DFT results

With MACE-MPA-0 (machine-learned potential), we obtain for MgB2C2 (Pnnm) a V/N of 9.1 Å^3/atom.

Calculations on CsCl-type TiZn with PET-OMat-S (machine-learned potential) yield a V/N of 15.6 Å^3/atom.

Calculations on Heusler FeCo2Ge (Fm-3m) with r2SCAN meta-GGA yield a V/N of 11.6 Å^3/atom.

Calculations on ordered CuCl0.8Br0.2 (I4/mmm) with r2SCAN meta-GGA yield a V/N of 17.0 Å^3/atom.

With DFT (PBE), we obtain for rock-salt gadolinium mononitride a V/N of 15.5 Å^3/atom. Experiment gives it a volume of 15.62 Å³/atom (diffraction).

With PBE+D3(BJ), we obtain for KTlO2 (R-3m) a V/N of 16.2 Å^3/atom.

With MACE-MPA-0 (machine-learned potential), we obtain for trizirconium tetranitride (Zr3N4) (I-43d) a V/N of 16.3 Å^3/atom.

With SevenNet-0 (machine-learned potential), we obtain for ordered Hf0.5Ti0.5O2 (Pmmn) (at 2 GPa) a V/N of 10.5 Å^3/atom.

Calculations on 2H-copper indium oxide (-1.6% biaxial strain in the (11-20) plane) with PET-MAD-S 1.6 (machine-learned potential) yield a V/N of 13.4 Å^3/atom. As measured, unstrained CuInO2 (R-3m) has a volume of 13.60 Å³/atom (diffraction).

Calculations on NaAgSe (P4/nmm) with WC yield a V/N of 21.3 Å^3/atom.

With DFT (PBEsol), we obtain for fcc gold (at 16 GPa) a V/N of 15.8 Å^3/atom. Measurements on Au (Fm-3m) at ambient pressure find a volume of 16.96 Å³/atom (diffraction).

With PET-OMat-S (machine-learned potential), we obtain for CrTiCN (P4/mmm) (-2% uniaxial strain along [100]) (remark: not the ground state) a V/N of 9.4 Å^3/atom.

With GFN1-xTB (tight binding), we obtain for ordered WS1.5Se0.5 (P3m1) (remark: doubtful: it relaxed to a cell whose proportions differ from the given one's by over 8%) a V/N of 17.4 Å^3/atom.

Calculations on Cu2HgSiTe4 (Fmm2) with DFT (PBEsol) yield a V/N of 27.4 Å^3/atom.

With MACE-MPA-0 (machine-learned potential), we obtain for La2CdMoO6 (R-3) (-3% biaxial strain in the (0001) plane) a V/N of 13.9 Å^3/atom.

With GFN1-xTB (tight binding), we obtain for ordered InP0.5As0.25Sb0.25 (P-4m2) (-1.5% biaxial strain in the (001) plane) a V/N of 28.4 Å^3/atom.

Calculations on cubic BaZrO3 (Pm-3m) (+1% biaxial strain in the (111) plane) with rigid-ion Morse (force field) yield a V/N of 14.9 Å^3/atom. In experiments on unstrained BaZrO3 (Pm-3m), the volume is 14.73 Å³/atom (diffraction).

With r2SCAN meta-GGA, we obtain for Zr5CN4 (C2/m) a V/N of 12.3 Å^3/atom.

Calculations on Cs2LiLaI6 (Fm-3m) with r2SCAN meta-GGA yield a V/N of 45.9 Å^3/atom.

Calculations on AgGaSeS (I212121) (-2% biaxial strain in the (001) plane) with r2SCAN meta-GGA yield a V/N of 22.8 Å^3/atom.

Calculations on ordered Mg0.5Zn0.5O (P3m1) (+3.6% uniaxial strain along [0001]) with DFT-LDA yield a V/N of 11.5 Å^3/atom.

Calculations on ordered AlAs0.5P0.5 (R3m) with PBE+D3 yield a V/N of 22.1 Å^3/atom.

Calculations on In2GaAlS6 (R3) with MACE-MPA-0 (machine-learned potential) yield a V/N of 20.3 Å^3/atom.

With GFN1-xTB (tight binding), we obtain for NbSi4C5 (P3m1) a V/N of 11.8 Å^3/atom.